First-principles data

(10-10) Be2GaTi3 surface (P-3m1, #164), 11.0 Å thin film | DFT-PBEsol | DOS within ~0.2 eV of EF: 1.055 states/eV per atom
ordered Hg0.5Zn0.5Se (P63mc, #186) | PET-MAD-S 1.6 (machine-learned potential) | V/N: 26.1 Å³/atom
ordered W0.5Mo0.5Te2 (Pmma, #51) | rev-vdW-DF2 (remark: doubtful) | CBM effective mass: 0.47 mₑ
CsCl, (110) film, about 14 Å thick | r2SCAN+D4 | E_vac − E_VBM: 5.67 eV
GeSiO4 (P-421m), (100) surface, 6.5 Å film | DFT (LDA) (remark: doubtful: it includes the strain energy of another functional's geometry) | γ_surf: 1.50 J/m^2
Ge5Si7 (P3m1, #156), substitutional P impurity at the Si site (site 4 of 7), 1 of 21 replaced | HSE03 (remark: doubtful: the k-mesh, or the interpolation on it, may be too coarse) | total spin moment per cell: 1 Bohr magnetons | highest spin magnetic moment among all atomic sites: 0.044 Bohr magnetons
MoSiC2 (P63mc, #186), substitutional N impurity at the C site (next to 3 Mo and 1 Si), 1 of 16 replaced | DFT-r2SCAN (remark: doubtful: the average over energy may be far from the value at the Fermi level itself, and can even change the other way) | DOS within ~0.4 eV of EF: 0.478 states/eV per atom
(1 1 0) L10 NiCu surface, 10.6 Å thin film | DFT-PBE | vacuum work function: 4.83 eV
(0 1 0) CaBAs surface (C2/m, #12), 7.1 Å thin film | DFT-r2SCAN (remark: doubtful: the cells may differ in a second way, such as a distortion that only some of them made, so their differences needn't come from the stated change) | γ_surf: -1.02 J/m^2
Ga3AlSb4 (R3m), neutral Sb vacancy (site 3 of 4), 32-atom cell, from the pure elements | PET-OMat-S (machine-learned potential) | energy of formation: 2.58 eV
In2PBr (Pmn21, #31) | PET-OMat-S+D3(BJ) (machine-learned potential) | lowest zone-center optical phonon frequency (negative if imaginary): 24.81 1/cm
KHgAs (P63/mmc, #194), substitutional Sn impurity at the As site, 12.5% Sn-doped | DFT-PBEsol | lattice constant a: 4.547 Å | unit-cell parameter c: 10.13 Å | average nearest-neighbor distance at the 3-coordinate dopant site: 2.707 Å | volume change per atom: 2.877 %
MoSSe, freestanding sheet | SCAN | electron affinity: 4.18 eV
(11-20) AgZn3 surface (P-6m2, #187), 5.7 Å thin film | DFT-PBE | average nearest-neighbour interatomic distance: 2.535 Å | distance between the top and bottom atomic planes of the slab: 4.423 Å | minimum interatomic distance: 2.480 Å
(0 0 1) rock-salt AlN surface, 6.1 Å thin film | DFT (LDA) | calculated minimum direct energy gap: 3.634 eV [experiment: AlN (F-43m): smallest direct gap 5.93 eV (film, spectroscopic ellipsometry)]
Ti2RuAl (P4/mmm, #123) | DFT (LDA) (remark: doubtful: the average over energy may be far from the value at the Fermi level itself, and can even change the other way) | DOS within ~0.4 eV of EF: 0.815 states/eV per atom